Computed values

CoPdNi2Ge4 (Pm), +1.5% uniaxial strain along [100], other dimensions held by optB86b-vdW => computed VBM–CBM gap 0.00 eV
Co2 Fe1 Pt3 (Pmmm) by GGA-PBE => computed VBM–CBM gap 0.00 eV
omeiite (OsAs2) (Pnnm) by LDA => mean atomic volume 16.9 Å³/atom [measured: volume 16.82 Å³/atom (diffraction)]
Cu2 S2 Se2 W1, two-dimensional crystal, in-plane ε_xx = ε_yy = +0.8% by LDA (remark: doubtful) => ionization energy 5.80 eV
ordered Ni2Ge0.5Si0.5 (P-6m2) by GGA-PBE => density of states within about 0.2 eV of the Fermi energy 0.606 states/eV per atom
I1 Mg2 P1 (P3m1) by GGA-PBEsol (remark: doubtful) => average high-frequency dielectric constant 5.741, polarization-averaged long-wavelength refractive index 2.396
ordered Mg0.5Zn0.5O (P3m1), P3m1-type order, 50% pairs of dissimilar atoms by GGA-PBE => mean atomic volume 12.3 Å³/atom
titanium dioxide (P3221), +1.6% equibiaxial strain in (0001), other strain components zero by GFN1-xTB (tight binding) => computed lowest direct bandgap 3.124 eV [measured: unstrained TiO2 (anatase, I41/amd): smallest direct gap 3.5 eV]
As3 Rb1 Zn4 (P4/mmm) by GGA-PBE => mean atomic volume 23.3 Å³/atom [measured: volume 22.52 Å³/atom (200 K, diffraction)]
Al1 In1 O3 (C2/m) by GGA-PBEsol (remark: doubtful) => hole effective mass (harmonic mean over directions) 0.859 m_e
rubidium hexafluoroarsenate (R-3) by GGA-PBE => crystallographic density D_x 3.372 g cm⁻³, avg. NN distance r_NN 1.941 angstrom, cell length a 7.782 angstrom, c lattice constant 7.729 angstrom, average of the 12 shortest interatomic distances from the Rb site 3.123 angstrom [measured: a = 7.497 Å (single crystal, single-crystal X-ray diffraction)]
Ir1 Nb2 Ni1 Si2 (R-3m) by GGA-PBEsol => mean atomic volume 16.3 Å³/atom
Pd1 Pt1 Si2 (Cc) by PET-MAD-S 1.6 (machine-learned potential) => formation energy -0.62 eV/atom
Nb1 Si5 Ta2 Ti2 (R3m) by PET-OMAD-S (machine-learned potential) (remark: without LO-TO splitting) => highest Γ-point phonon frequency 400 cm-1
cubic scandia (Ia-3), +2.25% [001]/[110] shear strain by GGA-PBE => computed VBM–CBM gap 3.86 eV [measured: unstrained Sc2O3 (Ia-3): band gap 6.0 eV (approximate)]
α-germanium telluride (R3m), -2.4% (0001) biaxial strain by GGA-PBEsol => wavenumber of the lowest-lying optical phonon at the Brillouin zone centre (negative if imaginary) 99.97 cm-1
Hf1 O8 Si1 Sn2 (Pmmm), -1% (001) biaxial strain by SevenNet-0 (machine-learned potential) => mean atomic volume 11.3 Å³/atom
BC8 germanium, +3% (110) biaxial strain by r²SCAN => density of states within about 0.2 eV of the Fermi energy 0.137 states/eV per atom, energy relative to the unstrained structure 15.83 meV/atom, mean in-plane normal stress in the tension-positive convention 4.089 GPa
Na2MgHg (P63/mmc) by vdW-DF-cx => density of states within about 0.2 eV of the Fermi energy 0.471 states/eV per atom, modulus of rigidity (Hill average) 6.63 GPa, modulus of elasticity (Hill average) 18.40 GPa, single-crystal elastic constant C11 38.48 GPa, single-crystal elastic constant C12 31.19 GPa, single-crystal elastic constant C13 17.27 GPa
As2 B1 Sc1 (Cm) by MACE-MPA-0 (machine-learned potential) => formation energy -0.42 eV/atom
CaF2-type nickel disilicide, +2% (111) biaxial strain by rSCAN => mean atomic volume 13.4 Å³/atom [measured: unstrained NiSi2 (Fm-3m): volume 13.17 Å³/atom (diffraction)]
33R-silicon carbide, uniaxially strained by -0.8% along [0001] by r²SCAN => mean atomic volume 10.3 Å³/atom [measured: unstrained SiC (P3m1): volume 10.34 Å³/atom (diffraction)]
S2 Se1 Ti3 (P-6m2) by rSCAN (remark: doubtful) => density of states within about 0.2 eV of the Fermi energy 0.188 states/eV per atom
GaAl2 (P-3m1) by LDA => density of states within about 0.2 eV of the Fermi energy 0.384 states/eV per atom, mean Fermi speed 13.66 10⁵ m/s
molybdenum sulfide selenide (P-3m1), +1.6% equibiaxial strain in (0001), other strain components zero by HSE06@PBE => computed lowest direct bandgap 0.977 eV
Fe5Pt2Ni3 (P2/m), at 4 GPa by GGA-PBEsol => density of states within about 0.2 eV of the Fermi energy 0.653 states/eV per atom, spin polarization ratio near the Fermi energy -34.53 %, highest spin moment of any atom 2.637 μ_B
Zn5SSe4 (R3m), -0.5% biaxial strain in the (0001) plane by WC => mean atomic volume 21.6 Å³/atom
defect chalcopyrite zinc indium selenide by PET-OMAD-S (machine-learned potential) => wavenumber of the lowest-lying optical phonon at the Brillouin zone centre (negative if imaginary) 64.83 cm-1
L12 FeNi3 (Pm-3m), +2% biaxial strain in the (001) plane by LDA => density of states within about 0.2 eV of the Fermi energy 0.771 states/eV per atom, spin polarization ratio near the Fermi energy -59.12 %, highest spin moment of any atom 2.813 μ_B, energy relative to the unstrained structure 7.048 meV/atom, mean in-plane normal stress in the tension-positive convention 5.260 GPa [measured: unstrained FeNi3 (Cu3Au type, Pm-3m): ordered moment 2.99 μB (for Fe, ordered state)]
gallium nitride (P63/mmc) by MACE-MPA-0 (machine-learned potential) (remark: doubtful: it includes the strain energy of another functional's geometry) => formation energy -0.14 eV/atom [measured: GaN (P63mc): formation enthalpy -160 kJ/mol (298 K, thermochemical tables)]
CaSrTi2O6 (Amm2), -3% biaxial strain in the (001) plane by GGA-PBEsol => hole effective mass (harmonic mean over directions) 1.289 m_e, energy relative to the unstrained structure 24.82 meV/atom, mean in-plane normal stress in the tension-positive convention -11.76 GPa
Mn2 Ni6 Pd3 Pt1 (Pmm2) by MACE-MPA-0 (machine-learned potential) (remark: without LO-TO splitting) => highest Γ-point phonon frequency 241 cm-1